Compound & Symmetry & Method & Shear elastic modulus [GPa] & Modulus of elasticity [GPa] & experiment \\
\hline
CsCl-type WTa & - & GGA-PBEsol & 85 & 231 & - \\
B2 CoZr & Pm-3m & GGA-PBEsol & 37 & 101 & shear modulus 49.2 GPa (polycrystal, 296 K, ultrasonic), Young's modulus 132 GPa (polycrystal, 296 K, ultrasonic) \\